Zn₃S₂Se (space group Imm2) by PET-OMat-S (machine-learned potential) => mean atomic volume 21 Å^3/atom
2H-GaSb, -1% (0001) biaxial strain by r2SCAN meta-GGA => mean atomic volume 28 Å^3/atom
Ni by r2SCAN meta-GGA => mean atomic volume 11 Å^3/atom [measured: volume 10.94 Å³/atom (293 K, diffraction)]
Cs₂AgInCl₆ double perovskite (space group Fm3̄m) by optB88-vdW => mean atomic volume 29 Å^3/atom [measured: volume 28.68 Å³/atom (213 K, diffraction)]
intermetallic LiAu₂ (space group P3̄m1) by DFT (PBEsol) => mean atomic volume 16 Å^3/atom
LaScO₃ (lanthanum scandium oxide) (space group P3m1) by DFT (PBE) => mean atomic volume 14 Å^3/atom [measured: LaScO3 (Pnma): volume 13.31 Å³/atom (diffraction)]
Ti (space group P6/mmm) by DFT (PBE) => mean atomic volume 17 Å^3/atom [measured: Ti (P63/mmc): volume 17.66 Å³/atom (diffraction)]
Sr2HfTiO6 (space group Pmm2) by DFT (PBEsol) (remark: doubtful) => mean atomic volume 13 Å^3/atom